Computed values

Crystal, Symmetry, System, Functional, Remark, Calculated band gap [eV], experiment
MgGeO₃, "P4mm, No. 99", pressure: 0.5 GPa, PBE0@PBE, -, 3.8, "MgGeO3 (Pbca) at ambient pressure: optical gap = 5.68 eV (polycrystal, 295 K, diffuse reflectance)"
ScAlO3, R32, -, PBE, -, 4.4, -
In4GaBP6, Cm, on the lattice of In4GaBAs6, PBEsol, doubtful: the gap is so narrow that the bands may be crossed or inverted, 0.1, -
LiGaCl₄, "C2/m, No. 12", under uniaxial strain of +1.5% in the [010] direction, PBE+D3(BJ), -, 3.2, -
Ru2PAs, Pmc21, -, TPSS, -, 0.0, -
PtNi₃Ge₂Si₂, "Pm, No. 6", -, AM05, -, 0.0, -
rock salt KH, -, -, LDA (VWN), -, 3.1, -
ordered Cd₀.₅Hg₀.₅S, "R3m, No. 160", -, HSE06, -, 1.0, -
Mg2Pb, Fm-3m, -, vdW-DF-cx, -, 0.0, -
MgCdZnO3, P21, +3% biaxial strain in the (001) plane, r²SCAN, -, 1.4, -
KCu₃MnS₄, "P4̄3m, No. 215", -, HSEsol, -, 0.0, -
HfSSe, "P3m1, No. 156", -, optB88-vdW, -, 0.8, -
ordered Cd₀.₂₅Zn₀.₇₅S, "Amm2, No. 38", -, PBE, -, 1.9, "Cd0.25Zn0.75S (alloy, P63mc): band gap = 3.2 eV (film, optical absorption)"
Ag₂Se, "Fm3̄m, No. 225", constrained to the Ag₂S lattice, PBEsol, -, 0.0, unstrained Ag2Se (P212121): band gap = 0.2 eV (polycrystal)
YAlO₃, "R32, No. 155", -, GW (G₀W₀@PBE), -, 6.0, -
Ga4NPAs2, P-42m, at 2 GPa, optB88-vdW, -, 0.0, -
H2TaNbO6, R-3, -, HSE06@PBE, -, 3.9, -
ordered GeS₀.₂₅Se₁.₇₅, "C2, No. 5", -, HSE06@PBE, -, 2.6, -
Sc₂GaN₃, "P3̄m1, No. 164", -, PBEsol, -, 0.7, -
Sn₃Ge₄Si₅, "P3m1, No. 156", -1.5% (0001) biaxial strain, PBEsol, -, 0.0, -
Be₃ZnO₃Se, "Pm, No. 6", -, HSE06@PBE, -, 1.3, -
In₅N₂As₃, "C2, No. 5", -1% (001) biaxial strain, LDA, -, 0.0, -
Pb4Cd4S7Se, Cm, +1.2% uniaxial strain along [001], LDA, -, 1.2, -
AgSeVO₅, "Pbcm, No. 57", +1.5% (100) biaxial strain, LDA, -, 0.3, -
Tl₆WO₆, "R3̄, No. 148", -, PBE, -, 1.7, -
T1-phase NaNbO₃, -, -, HSE06@PBE, -, 3.6, "NaNbO3 (orthorhombic perovskite, Pbcm): band gap = 3.45 eV"
ordered Mg₀.₇₅Zn₀.₂₅O, "P4̄3m, No. 215", -1.5% (001) biaxial strain, HSE06@PBE, -, 4.3, -
BaSnS2, R-3m, -, GW (G₀W₀@PBE), -, 2.0, "BaSnS2 (monoclinic, P21/c): band gap = 2.4 eV"
Y2InN3, P-3m1, -, PBE, -, 1.3, -
GaBBi₂, "P3m1, No. 156", -, LDA, -, 0.0, -
Cd₆S₃Se₂Te, "Cm, No. 8", under uniaxial strain of -0.5% in the [001] direction, HSE06@PBE, -, 1.3, -
HgBr, "I4/mmm, No. 139", under uniaxial strain of -1.6% in the [100] direction, HSE06@PBE, -, 2.7, -